Task: estimate the PBE+D3(BJ) result for WMoS3Te in P3m1.
Answer: lattice parameter a 3.232 Å and lattice parameter c 12.45 Å

Q: What does r2SCAN+D3(BJ) give for 1T'-molybdenum(IV) telluride?
A: The lattice parameter a is 6.327 Å, the lattice constant b is 3.501 Å, the lattice parameter c is 13.94 Å and the β angle of the conventional unit cell is 92.70 °.
In experiments on it, a = 6.328, b = 3.475, c = 13.861 Å (1T' monoclinic, single crystal, synchrotron XRD, on the paper's own axes).

Task: estimate the r2SCAN result for niobium monophosphide (NbP) in I41md, no. 109.
Answer: lattice parameter a 3.336 Å and lattice parameter c 11.46 Å
In experiments on it, a = 3.325, c = 11.38 Å (NbP type, room-temperature phase).

Task: estimate the PBE result for Ga substituting for Si in Ge3Si3N8 in R3 (1 in 6).
Answer: lattice parameter a 9.530 Å, lattice parameter c 5.836 Å, average of the 4 shortest interatomic distances from the doping site 1.942 Å and relative variation of the volume per atom 2.211 %